## C4H5N2O3P (space group P21/c), at 4 GPa
HSE06+D3(BJ) results
calculated Eg: 3.84 eV

## cubic WNa2Br6 (space group Fm-3m, no. 225)
BEEF-vdW results
calculated Eg: 0.00 eV

## tetragonal SnCuMn2S4 (space group I-42m, no. 121), lattice fixed to that of Mn2AgSnS4
PBEsol+DMFT results
calculated Eg: 0.00 eV

## CoIrAgAl3 (space group I4/mmm)
HSE06 results
calculated Eg: 0.00 eV

## orthorhombic BiIn2Cu3 (space group Amm2, no. 38), P = 2.5 GPa
r2SCAN results
calculated Eg: 0.00 eV

## trigonal Ge3Sn8C (space group P3m1, no. 156), (0001) biaxial strain, ε = -1.5%
HSE06 results
calculated Eg: 0.00 eV

## rhombohedral In5SbAlN7 (space group R3m, no. 160)
PBEsol results
calculated Eg: 0.00 eV

## zinc blende Si0.5Sn0.5, +1.5% biaxial strain in (111), no Poisson relaxation
r2SCAN results
calculated Eg: 0.47 eV

## URhAl (space group P-62m)
N12 results
calculated Eg: 0.00 eV
measured: band gap 0 eV (a metal, no gap)

## orthorhombic NbZr2VO8 (space group Cmm2, no. 35)
SCAN results
calculated Eg: 0.00 eV

## trigonal ZnPb3S2Te2 (space group P3m1, no. 156)
AK13 results
calculated Eg: 2.04 eV

## monoclinic NiSe2 (space group C2/m, no. 12), +3.6% biaxial strain in (001), no Poisson relaxation
HSE12 results
calculated Eg: 0.00 eV

## monoclinic Ni7Pt3Fe2 (space group C2/m, no. 12)
PBEsol+SOC results
calculated Eg: 0.00 eV

## tetragonal Al2SSe2 (space group I41md, no. 109)
AM05 results
calculated Eg: 2.74 eV

## monoclinic GaAl2In3N5As (space group Cm, no. 8), -1.5% strain applied along the [010] axis
PBEsol results
calculated Eg: 0.00 eV

## HfZrO4 (space group I41/a), -0.5% biaxial strain in the (001) plane
WC results
calculated Eg: 4.26 eV

## Au2Cu (space group Cmcm), -1% biaxial strain in the (001) plane
PBEsol results
calculated Eg: 0.00 eV

## NbMoAl6 (space group P4/mmm), -4.5% uniaxial strain along [001], other dimensions held
rVV10 results
calculated Eg: 0.00 eV

## cubic Li6PSe5Cl (space group F-43m, no. 216)
HSE06 results
calculated Eg: 2.28 eV

## tetragonal W5Ge3 (space group I4/mcm, no. 140), (001) biaxial strain, ε = -2%
PBEsol results
calculated Eg: 0.00 eV

## Mg2PbZnSe4 (space group Pm)
SCAN results
calculated Eg: 1.09 eV

## 2H-SiC (space group P63mc, no. 186), wurtzite-type initial configuration
r2SCAN results
calculated Eg: 2.65 eV
measured: band gap 3.2 eV (2H)

## monoclinic AuSrO2 (space group C2/m, no. 12)
HSE06 results
remark: doubtful: the k-points may have missed a band edge, or a crossing of bands
calculated Eg: 3.06 eV

## cubic NbTi3N (space group Pm-3m, no. 221), lattice fixed to that of Hf3NbN
HSE06 results
calculated Eg: 0.00 eV

## triclinic C2F6Hg2O6S2 (space group P-1, no. 2), P = 1.5 GPa
HSE06+D3(BJ) results
calculated Eg: 4.96 eV

## rhombohedral W3Ti2Zr2N7 (space group R3m, no. 160)
HSE06 results
calculated Eg: 0.00 eV

## orthorhombic Ti4BaO9 (space group Pmmn, no. 59)
GW (G₀W₀@PBE) results
calculated Eg: 4.58 eV
measured: band gap 3.7 eV

## Lu2MoWN6 (space group R3)
mBEEF results
calculated Eg: 1.70 eV

## LiCuIn2Se4 (space group I-42m)
HSEsol results
calculated Eg: 1.22 eV
measured: LiCuIn2Se4 (alloy, I-42d): band gap 1.5 eV

## tetragonal TaCrSr2O6 (space group P4/mcc, no. 124)
HSE06 results
remark: not the ground state
calculated Eg: 3.01 eV

## monoclinic Sn2VS4Se2 (space group Cm, no. 8), ferromagnetic order
r2SCAN+D3(BJ) results
calculated Eg: 0.00 eV

## tetragonal HgMn4O5 (space group I4/m, no. 87), treated as non-magnetic
HSE06 results
calculated Eg: 0.00 eV